First-principles data

compound  symmetry  method  isotropic shear modulus [GPa]  isotropic Young's modulus [GPa]  isotropic Poisson's ratio  elastic constant C11 [GPa]  elastic constant C12 [GPa]  elastic constant C13 [GPa]  observed
chalcopyrite copper gallium sulfide  -  r²SCAN+D3  39.6  103  0.308  121  72.4  74.0  -
rock-salt CaSe  Fm-3m  r2SCAN  36.2  88.1  0.218  116  19.9  19.9  -
alpha-LiAlSi<sub>2</sub>O<sub>6</sub>  -  BEEF-vdW  73.7  186  0.261  201  78.2  99.5  shear modulus = 72 GPa (spodumene, single crystal, 298 K, isotropic average), Poisson's ratio = 0.26 (spodumene, isotropic Voigt-Reuss-Hill average from single-crystal elastic constants); LiAlSi2O6 (keatite type, P41212): Young's modulus = 118 GPa (ceramic)
LuNi2B2C  I4/mmm  PBE  75.3  200  0.325  278  158  133  C11 = 293.9 GPa (77 K, ultrasonic phase method), C12 = 163.4 GPa (77 K, ultrasonic phase method)
V<sub>2</sub>GeC  No. 194  SCAN  113  285  0.265  314  134  154  -
thallium arsenic selenide (Tl<sub>3</sub>AsSe<sub>3</sub>)  No. 160  SCAN  5.54  15.2  0.371  26.3  15.6  16.7  C11 = 33.9 GPa (acoustic velocity)
CeRhAs  No. 62  BLYP  24.8  67.8  0.368  104  43.5  64.7  -
alpha-arsenic tritelluride  No. 12  PBE  11.0  26.4  0.195  14.2  4.5  1.5  -
hematite (iron(III) oxide)  -  vdW-DF3-opt2  74.8  196  0.313  288  132  116  shear modulus = 91 GPa, Young's modulus = 228 GPa (298 K), Poisson's ratio = 0.318 (hematite, sample density 5.007 g/cm3, from sound velocities), C11 = 355.9 GPa (single crystal, 298 K, ultrasonic)
ytterbium phosphide (YbP)  No. 225  BEEF-vdW  36.2  90.7  0.254  153  15.8  15.8  C11 = 270.3 GPa (NaCl structure, single crystal, Brillouin scattering), C12 = 150.4 GPa (NaCl structure, single crystal, Brillouin scattering)
γ-copper(I) bromide  -  r2SCAN  12.2  33.7  0.387  58.3  45.5  45.5  C11 = 43.5 GPa, C12 = 34.9 GPa
Zr<sub>2</sub>InC MAX phase  -  MS2  89.9  219  0.216  268  66.8  63.6  -